DFT results

| Compound | Space group | Functional | Mean atomic volume [A^3/atom] | expt. |
|---|---|---|---|---|
| PBr3 (phosphorus(III) bromide) | Pnma | r²SCAN+D4 | 32.9 | - |
| PtPb2I6 | P21/c | r²SCAN+rVV10 | 38.9 | - |
| Sn2CoHf6 | P-62m | r²SCAN | 20.5 | - |
| LiMg2Cu3 | Cmmm | r²SCAN | 14.3 | - |
| RuCrO4 | I41md | r²SCAN | 10.1 | - |
| NiRbF4 | P4/mbm | r²SCAN+U | 14.1 | - |
| BaCuB2O5 | Pmmm | r²SCAN | 13.2 | BaCuB2O5 (C2): volume 13.04 Å³/atom (diffraction) |
| VTi2FeO7 | P21/c | r²SCAN+U | 10.4 | - |
| Cu8Rh7Sr3 | Cmmm | r²SCAN | 16.3 | - |
| Li2CdGeO4 | Pmn21 | r²SCAN | 11.6 | volume 11.65 Å³/atom (diffraction) |
| InBaKP2 | Cmc21 | GGA-PBE | 31.7 | - |
| Co2Pr4O9 | P2 | r²SCAN+U | 12.6 | - |
| perovskite gadolinium manganite | - | GGA-PBE | 11.8 | volume 11.59 Å³/atom (diffraction) |
| Rh2SbTe2 | C2/m | r²SCAN+rVV10 | 21.9 | - |
| magnesium scandium sulfide thiospinel | - | HSEsol | 21.1 | volume 21.43 Å³/atom (diffraction) |
| MnCo2MgO4 | P2 | r²SCAN+U | 9.9 | - |